When NaLiPbGeBr₆ (R3) is calculated with GAM, the harmonic mean of the directional hole effective masses is 0.686 m_e. We ran SCAN on Hf₃Ti₃Au₂ (Pmmm) (1/1 SL) (remark: doubtful: it includes the strain energy of another functional's geometry) and found that its E_form is -0.35 eV atom⁻¹. We ran r²SCAN on In₂SeS (P2/m) (1/1 SL) and found that its S–neighbour distance averaged over the 3 closest atoms is 2.562 Å and its Se–neighbour distance averaged over the 3 closest atoms is 2.662 Å. When LuGe (Cmcm) is calculated with LDA, the DOS within ~0.4 eV of EF is 0.462 states/eV per atom. When TaCoPtAl (Pmma) is calculated with EAM (force field), the Debye characteristic temperature from elastic data is 270.2 K. We ran PET-OMat-S (machine-learned potential) on MnFeAl₄ (P4/mmm) and found that its volume is 13.0 Å³/atom. We ran GGA-PBEsol on Ir₄Co₃Ni₃ (Pmmn) (2/2 SL) (remark: doubtful) and found that its magnetic moment per atom is 0.50 μ_B/atom. We ran GGA-PBEsol on Ti₃Si (Pmmn) and found that its reflectance R at λ = 589 nm is 54.91 %, its n(589 nm) is 3.470, its 589 nm extinction coefficient is 3.286, its n(193 nm) is 1.681 and its 193 nm extinction coefficient is 2.274. When InCrFCl2 (P4/mmm) is calculated with CHGNet 0.3.0 (machine-learned potential), the single-crystal elastic constant C44 is 7.04 GPa, the highest phonon frequency at q = 0 for the cell used in the calculation is 430.4 cm⁻¹, the Poisson's ratio νH in the Hill approximation is 0.375, the polycrystalline longitudinal elastic wave velocity vl is 3.473 km s⁻¹, the transverse acoustic velocity vT in polycrystalline form is 1.553 km s⁻¹ and the Debye characteristic temperature from elastic data is 183.5 K. When HfCo₄Zn (F-43m) is calculated with HSE03 (remark: doubtful), the magnetic moment per atom is 1.08 μ_B/atom. When CdHgSeS (P3m1) (3/3 SL) is calculated with r²SCAN, the E_form is -0.37 eV atom⁻¹. When HfVS₄ (P-3m1) is calculated with LDA (remark: doubtful: it includes the strain energy of another functional's geometry), the E_form is -1.25 eV atom⁻¹. We ran SCAN+rVV10 on Ni₃Li (Pm-3m) and found that its volume is 10.3 Å³/atom. We ran rev-vdW-DF2 on YRh (P63/mmc) and found that its DOS within ~0.4 eV of EF is 0.426 states/eV per atom. We ran GGA-PBEsol on CrWMn2O8 (Amm2) (1 + 1 superlattice) and found that its volume is 12.7 Å³/atom. When purple gold (AuAl₂) is calculated with HSEsol, the DOS within ~0.4 eV of EF is 0.260 states/eV per atom. We ran PET-OMAD-S (machine-learned potential) on Ti₂Pd₃Pt₃ (R-3m) (1/1 SL) and found that its volume is 14.6 Å³/atom. We ran GGA-PBEsol on Zr₂InAl (Cmmm) and found that its calculated energy gap is 0.00 eV. We ran MACE-MPA-0 (machine-learned potential) on Co₈FeAg (P2/c) (2/2 SL) and found that its K0 is 170 GPa. We ran EAM (force field) on Zr₂Co₂Pd (Immm) and found that its highest phonon frequency at q = 0 for the cell used in the calculation is 302.4 cm⁻¹. We ran HSE06 on Hf2AuAl (I4/mmm) and found that its DOS within ~0.4 eV of EF is 0.647 states/eV per atom. When Fe₂Pt₃Ni (P4/mmm) is calculated with v2-sregTM, the DOS within ~0.4 eV of EF is 0.945 states/eV per atom, the spin polarisation in the vicinity of the Fermi level is -44.25 % and the maximum site-projected spin moment is 3.027 μ_B. When YbPdPtPb (P4/mmm) (1 + 1 superlattice) is calculated with r²SCAN, the cell length a is 4.320 Å. When an ultrathin sheet of GeSb₂Se₄ (parallel bilayer, Se-on-Se stacking) is calculated with r2SCAN+rVV10, the binding energy per unit area between the two layers is 0.187 J/m2. When 4H-ZnS is calculated with GGA-PBEsol, the volume is 19.2 Å³/atom. Experimentally, it has a volume of 19.81 Å³/atom (4-layer polytype, diffraction). When NaAgCdSeS (P3m1) (2/2 SL) is calculated with r²SCAN, the crystal density is 5.145 g/cm3, the ⟨dNN⟩ is 2.685 Å, the cell length a is 4.303 Å, the length of lattice vector c is 14.27 Å, the Se–neighbour distance averaged over the 7 closest atoms is 2.869 Å and the S–neighbour distance averaged over the 7 closest atoms is 2.792 Å. When CoNi (P4/nmm) is calculated with LDA, the magnetic moment per atom is 1.10 μ_B/atom. Experimentally, Co0.5Ni0.5 (alloy, Fm-3m) has a saturation moment per atom of 1.14 μB. When InBiTeSe (P3m1) (3/3 SL) is calculated with PET-OMAD-S+D3(BJ) (machine-learned potential), the Hill-averaged shear modulus GH is 16.81 GPa, the Hill Young's modulus EH is 44.90 GPa, the Poisson's ratio νH in the Hill approximation is 0.336, the polycrystalline longitudinal elastic wave velocity vl is 2.933 km s⁻¹, the transverse acoustic velocity vT in polycrystalline form is 1.459 km s⁻¹ and the Debye characteristic temperature from elastic data is 160.8 K. We ran r²SCAN on chalcopyrite ZnGeAs2 (I-42d) and found that its E_form is -0.23 eV atom⁻¹. Experiment gives it a formation enthalpy of -73.2 kJ/mol. When Mg₄CoCu₃ (P4/mmm) is calculated with HSE06, the calculated energy gap is 0.00 eV. When Cu₃Ag₃Al₂ (P2₁/m) (2/2 SL) is calculated with OFR2 (remark: doubtful: it includes the strain energy of another functional's geometry), the E_form is -0.06 eV atom⁻¹. When Sc₃Bi₂Te (P-3m1) is calculated with HSE12, the volume is 26.2 Å³/atom.